SG4 run on AlO [Imm2] finished: computed minimum direct band gap = 2.280 eV
LDA run on ordered Sn₀.₅Ge₀.₂Si₀.₃ [Imm2] finished: mean density of states in a window of roughly ±0.2 eV centred on E_F = 0.123 states/eV per atom
r2SCAN-L run on ordered PbSe₀.₈Te₀.₂ [R3m] finished: E_form = -0.51 eV atom⁻¹
GW (G0W0 from HSE06) run on C₄O₆ [P2₁/c] finished: computed band gap E_g = 6.70 eV
r2SCAN+D4 run on AuRbH₂I₄ [I222] (remark: without LO-TO splitting) finished: ω_max(Γ) = 660 cm-1
HSEsol run on CaCu5-type Pt₅Sr finished: lowest zone-center optical phonon frequency (negative if imaginary) = 64.19 cm-1
r2SCAN run on PbMn₄Sr₂Ge₃ [Amm2] (remark: doubtful: it relaxed to a cell whose proportions differ from the given one's by over 8%) finished: average volume per atom = 22.4 Å^3/atom
PBEsol run on CuAuTiHf [P4mm] finished: mean density of states in a window of roughly ±0.2 eV centred on E_F = 0.547 states/eV per atom, Fermi velocity averaged over the Fermi surface = 4.147 10⁵ m/s, G_VRH = 68.40 GPa, VRH Young's modulus = 178.4 GPa, elastic constant C11 = 202.9 GPa, elastic constant C12 = 122.0 GPa
r2SCAN run on ordered In₀.₂Ga₀.₄Al₀.₄P [R3m] finished: E_form = -0.56 eV atom⁻¹
PBEsol run on SnLuSbO₆ [P312] finished: G_VRH = 77.59 GPa, VRH Young's modulus = 199.6 GPa, elastic constant C11 = 297.7 GPa, elastic constant C12 = 137.1 GPa, elastic constant C13 = 105.5 GPa
vdW-DF3-opt1 run on Rb4HCl2Br [P2/m], +1% uniaxial strain along [100] finished: average volume per atom = 34.3 Å^3/atom
optB88-vdW run on LaHCl₂ [R3m] finished: E_form = -2.06 eV atom⁻¹
PBEsol run on Ta3Ru [Fm-3m] (remark: without LO-TO splitting) finished: ω_max(Γ) = 190 cm-1
HSE06 run on Hf₂SrCa₂O₇ [I4/mmm] finished: D_calc = 6.251 g cm⁻³, average distance from each atom to its closest neighbor = 2.138 Å, a-axis length = 4.095 Å, lattice parameter c = 20.17 Å, average Ca-site bond length (9 nearest neighbors) = 2.725 Å
LDA run on RuSr₂H₆ [Fm3̄m] finished: average volume per atom = 11.4 Å^3/atom [measured: volume = 12.19 Å³/atom (diffraction)]
LDA run on PtSSe [P3m1], at 6 GPa finished: computed band gap E_g = 0.00 eV
rigid-ion Morse (force field) run on akimotoite (MgSiO₃) [R3̄], -1.5% uniaxial strain along [1-100] finished: energy relative to the unstrained structure = 1.465 meV/atom, axial stress under uniaxial loading (tensile positive) = -3.563 GPa
PET-OMat-S (machine-learned potential) run on CuIr [I4₁/amd] finished: lowest zone-center optical phonon frequency (negative if imaginary) = 120.3 cm-1
r2SCAN-L run on Al₃ZnBa [I4̄m2] finished: computed band gap E_g = 0.00 eV
PET-MAD-S 1.6 (machine-learned potential) run on BiLi₃S₄ [I4̄2m] finished: bulk modulus B_0 = 30 GPa
optB86b-vdW run on Zn₂AuSc [Fm3̄m] (remark: doubtful: it includes the strain energy of another functional's geometry) finished: E_form = -0.48 eV atom⁻¹
PBEsol run on RhPt₃ [Pm3̄m] finished: average volume per atom = 14.6 Å^3/atom
PET-OMat-S (machine-learned potential) run on SnNiHf [P6₃/mmc] finished: average volume per atom = 17.6 Å^3/atom [measured: SnNiHf (F-43m): volume = 18.76 Å³/atom (diffraction)]
AM05 run on 1T-SiTe₂ finished: mean density of states in a window of roughly ±0.2 eV centred on E_F = 0.469 states/eV per atom, Fermi velocity averaged over the Fermi surface = 5.266 10⁵ m/s
rVV10 run on MoHfS₃Te [P3m1], at 1 GPa finished: average volume per atom = 21.4 Å^3/atom
LDA run on NaYSe₂ [P3̄m1] finished: average volume per atom = 24.3 Å^3/atom
BEEF-vdW run on Bi₃O₄Br [P4/mmm] finished: E_form = -1.30 eV atom⁻¹
LDA run on ZnV₄GeC₂ [P6̄m2] finished: mean density of states in a window of roughly ±0.2 eV centred on E_F = 0.555 states/eV per atom
LDA run on Ag4ZnCuAl2 [Cmmm] (remark: doubtful: it includes the strain energy of another functional's geometry) finished: E_form = -0.08 eV atom⁻¹
CAM-B3LYP run on YIn2AlN4 [I-4], on the lattice of ScIn2AlN4 finished: computed band gap E_g = 5.47 eV
WC run on HfZr3CN3 [P3m1] finished: computed band gap E_g = 0.00 eV
r2SCAN+rVV10 run on In₄PtIrSr₂ [Amm2] finished: average volume per atom = 24.0 Å^3/atom